First-principles data

1. (0001)-oriented quartz-type germanium oxide surface, 17.1 Å thick film: PBEsol+SOC E_vac − E_VBM 8.35 eV
2. (1 1 0)-oriented tetragonal NbNO surface (space group I4₁md, No. 109), 5.6 Å thick film: LAK E_vac − E_VBM 6.64 eV
3. monoclinic ordered GeS₀.₅Se₀.₅ (space group P2₁/m, No. 11), nanosheet, 2L: WC E_vac − E_VBM 4.88 eV [experiment: GeS0.5Se0.5 (alloy, Pnma): ionisation energy = 5.6 eV (XPS)]
4. GaAlAs2 (space group Pmn21), (100) surface, 8.1 Å film: LDA E_vac − E_VBM 5.38 eV
5. molybdenum(IV) sulfide, nanosheet: optB88-vdW E_vac − E_VBM 6.00 eV
6. (0 1 0)-oriented monoclinic ordered Ga₀.₈Al₀.₂As surface (space group Cm, No. 8), 4.0 Å thick film: PBEsol E_vac − E_VBM 5.28 eV
7. (0 0 1)-oriented tetragonal thorium germanate surface (space group I4₁/a, No. 88), 14.3 Å thick film: LDA E_vac − E_VBM 7.07 eV
8. (0001)-oriented 4H-germanium surface, 6.7-Å-thick slab passivated with hydrogen: MS2 E_vac − E_VBM 4.88 eV
9. γ-TeO2 (space group P212121), (010) surface, 7.7 Å film: HSE03 E_vac − E_VBM 6.63 eV
10. monoclinic BiSbTe₃ (space group P2₁/m, No. 11), nanosheet, 2L: rVV10 E_vac − E_VBM 5.02 eV
11. Ag4WO4 (space group I4/mmm), (110) surface, 9.9 Å film: LDA E_vac − E_VBM 5.08 eV
12. (112̄0)-oriented trigonal ordered Mg₀.₅Zn₀.₅O surface (space group P3m1, No. 156), 6.6 Å thick film: PBEsol E_vac − E_VBM 5.92 eV
13. CdSe, (110) film, about 8 Å thick, with S for the outermost Se: PBEsol E_vac − E_VBM 5.25 eV
14. (0 0 1)-oriented monoclinic silver(I) carbonate surface (space group P2₁/m, No. 11), 9.8 Å thick film: r2SCAN+D3(BJ) E_vac − E_VBM 6.40 eV
15. chalcopyrite AgGaS2 (space group I-42d), (110) surface, 4.0 Å film: HSE06@PBE E_vac − E_VBM 7.06 eV
16. (0 0 1)-oriented orthorhombic bismuth selenochloride surface (space group Pnma, No. 62), 15.6 Å thick film: LDA E_vac − E_VBM 6.26 eV
17. ZrTiO4 (space group P2/c), (001) surface, 7.6 Å film: PBE E_vac − E_VBM 5.94 eV
18. SnPtTe₄, film, in (110) orientation,, ~11 Å thick ({100} of the parent cubic lattice), outermost Pt replaced by Hf: BLYP E_vac − E_VBM 4.62 eV
19. (0 0 1)-oriented orthorhombic ordered Si₀.₅Ge₀.₅ surface (space group Pmma, No. 51), 16.6-Å-thick slab passivated with hydrogen: PBEsol E_vac − E_VBM 4.57 eV
20. (0 1 0)-oriented monoclinic Y₂ScNbO₇ surface (space group Cm, No. 8), 4.8 Å thick film: PBE E_vac − E_VBM 4.98 eV
21. (1 0 0)-oriented cristobalite-type boron arsenate surface, 4.6 Å thick film: PBE+D3(BJ) E_vac − E_VBM 6.40 eV
22. rhombohedral PbSnI₆ (space group R3, No. 146), nanosheet, 1 monolayer: r²SCAN E_vac − E_VBM 6.45 eV
23. (112̄0)-oriented trigonal magnesium germanium nitride surface (space group P3m1, No. 156), 8.0 Å thick film: PBE+D3 E_vac − E_VBM 4.88 eV
24. (0 0 1)-oriented cubic potassium fluoride surface (space group Fm3̄m, No. 225), 10.8 Å thick film: PBE E_vac − E_VBM 5.98 eV [experiment: KF (Fm-3m): ionisation energy = 10.44 eV (photoelectric threshold)]
25. (1 1 0)-oriented orthorhombic SnSSe surface (space group Imma, No. 74), 8.0 Å thick film: HSE06@PBE E_vac − E_VBM 6.38 eV
26. KI (space group Fm-3m), (001) surface, 14.0 Å film: SCAN E_vac − E_VBM 5.97 eV [experiment: KI (Fm-3m): ionisation energy = 7 eV (approximate intrinsic photoelectric threshold, photoemission threshold)]
27. (1 1 0)-oriented cubic aluminum antimonide surface (space group F4̄3m, No. 216), 13.2 Å thick film: PBEsol+D3(BJ) E_vac − E_VBM 4.84 eV [experiment: ionisation energy = 5.22 eV (single crystal, (110) face, 2e+17 carriers per cm³, 300 K, p-type, photoemission threshold)]
28. (1 1 0)-oriented zinc-blende gallium(III) arsenide surface, 10.0 Å thick film: PBEsol E_vac − E_VBM 4.95 eV [experiment: ionisation energy = 5.56 eV ((110) face)]
29. CdZnO2 (space group P3m1), (11-20) surface, 8.4 Å film: LDA E_vac − E_VBM 5.92 eV
30. (1 0 0)-oriented tetragonal lithium calcium silicate surface (space group I4̄2m, No. 121), 7.5 Å thick film: BLYP+D3(BJ) E_vac − E_VBM 6.68 eV
31. CsRbFCl (space group P4mm), (110) surface, 12.6 Å film: LDA E_vac − E_VBM 5.99 eV
32. (1 0 0)-oriented orthorhombic In₂AlAs₂Sb surface (space group Imm2, No. 44), 8.7 Å thick film: PBE E_vac − E_VBM 4.86 eV